First-principles data

Lu4As3P in Pm-3m | DFT-PBE (remark: doubtful) | bulk elastic modulus: 85 GPa
Ti3NO3 in R-3m | DFT-PBEsol | N(E) within ~0.4 eV of E<sub>F</sub>: 0.545 states/eV per atom
Y<sub>2</sub>TaNbO<sub>8</sub> in No. 115, -1.5% biaxial strain in the (100) plane | DFT-PBEsol | cell volume per atom: 14.3 Å3/atom
Sc<sub>2</sub>GaAlO<sub>6</sub> in No. 146 | SevenNet-l3i5 (machine-learned potential) (remark: without LO-TO splitting) | top zone-centre optical mode: 662 cm^-1
Ni<sub>3</sub>TeO<sub>6</sub> in No. 146, +2% biaxial strain in the (0001) plane | SevenNet-0 (machine-learned potential) | cell volume per atom: 11.0 Å3/atom; vs experiment: unstrained Ni3TeO6 (R3): volume = 10.37 Å³/atom (292 K, diffraction)
In<sub>2</sub>NP in No. 156 | DFT (LDA) | cell volume per atom: 19.8 Å3/atom
Ca<sub>2</sub>SO in No. 123 | vdW-DF-C09 | Debye temperature (elastic): 542.1 K
Na4Ti3NiO8 in R-3m | PBE+U | E<sub>f</sub>: -2.59 eV atom⁻¹
SnSi<sub>2</sub>CGe<sub>2</sub> in No. 156, at 5 GPa | RPBE | N(E) within ~0.4 eV of E<sub>F</sub>: 0.129 states/eV per atom
FeCo<sub>2</sub>Pt in No. 25, +1.6% uniaxial strain along [010] | DFT-PBEsol | lattice constant a: 2.612 angstrom | lattice parameter b: 4.205 angstrom | unit-cell parameter c: 4.382 angstrom | density: 12.73 g/cm^3 | mean nearest-neighbor separation: 2.507 angstrom | minimum first-shell distance around Fe: 2.474 angstrom
Mg<sub>2</sub>ZnO<sub>3</sub> in No. 71, +2% biaxial strain in the (010) plane, other dimensions held | DFT-PBE | lowest optical phonon frequency at Γ (imaginary shown as negative): 117.7 cm^-1 | mean clamped-ion dielectric constant: 3.912
Ti<sub>2</sub>Fe<sub>3</sub>Ga in No. 194 | PW91 (remark: doubtful: it includes the strain energy of another functional's geometry) | E<sub>f</sub>: -0.35 eV atom⁻¹
NiAs-type TiSb, started as P63/mmc | PET-OMAD-S (machine-learned potential) | E<sub>f</sub>: -0.51 eV atom⁻¹; vs experiment: formation enthalpy = -127 kJ/mol (give or take 0.025, at 298 K, by direct synthesis calorimetry)
BeZnSeTe in No. 156, -3% biaxial strain in the (0001) plane | RPBE (remark: doubtful) | conduction-band effective mass: 0.19 m₀
Mn2SeTe, sheet | DFT-PBEsol (remark: doubtful) | work function: 4.56 eV
InGa<sub>2</sub>AlS<sub>6</sub> in No. 146 | MACE-MPA-0 (machine-learned potential) | Voigt–Reuss–Hill shear modulus: 22.40 GPa | polycrystalline Young's modulus (Hill): 61.63 GPa | elastic tensor component C<sub>11</sub>: 131.5 GPa | elastic tensor component C<sub>12</sub>: 77.53 GPa | elastic tensor component C<sub>13</sub>: 47.41 GPa | elastic tensor component C<sub>33</sub>: 135.7 GPa
YInN2 in Cm | DFT-PBEsol | lattice constant a: 17.23 angstrom | lattice parameter b: 3.396 angstrom | unit-cell parameter c: 5.846 angstrom | density: 7.165 g/cm^3 | mean nearest-neighbor separation: 2.336 angstrom | ∠(a, c) of the conventional cell: 109.6 °
MgAl in R-3m, +1.5% uniaxial strain along [1-100], other dimensions held | PBE+D3(BJ) | N(E) within ~0.2 eV of E<sub>F</sub>: 0.412 states/eV per atom | mean Fermi velocity ⟨v<sub>F</sub>⟩: 11.77 10⁵ m/s
rutile TiO<sub>2</sub>, +1.5% biaxial strain in the (001) plane, other dimensions held | GFN1-xTB (tight binding) (remark: without LO-TO splitting) | top zone-centre optical mode: 633 cm^-1; vs experiment: unstrained TiO2 (rutile, P42/mnm): highest zone-centre phonon = 826 cm⁻¹ (Raman-active B2g mode)
ordered Cd<sub>0.5</sub>Zn<sub>0.5</sub>Te in No. 156, -0.8% biaxial strain in the (0001) plane | DFT-PBE | E<sub>strain</sub>: 1.016 meV/atom | avg. in-plane stress (+ = tension): -0.616 GPa
HfZr4O10 in I4/m, +1.5% biaxial strain in the (001) plane | DFT-PBEsol | lattice constant a: 8.117 angstrom | unit-cell parameter c: 5.030 angstrom | density: 7.049 g/cm^3 | mean nearest-neighbor separation: 2.201 angstrom | minimum first-shell distance around O: 2.196 angstrom | maximum first-shell bond length around oxygen: 2.214 angstrom
rock-salt HfN in No. 225 | DFT (LDA) | bulk elastic modulus: 310 GPa; vs experiment: bulk modulus = 306 GPa (rock salt, from single-crystal elastic constants)
Ga<sub>2</sub>AlN<sub>3</sub> in No. 156, +1% biaxial strain in the (0001) plane | DFT-r2SCAN | calculated bandgap: 2.88 eV; vs experiment: Ga2AlN3 (alloy, P63mc): band gap = 4.09 eV (film, photoluminescence peak)
CdZnSeTe in R3m, -3.6% biaxial strain in the (10-10) plane, other dimensions held | DFT-PBE | mean nearest-neighbor separation: 2.517 angstrom | minimum first-shell distance around Se: 2.423 angstrom | maximum first-shell bond length around selenium: 2.622 angstrom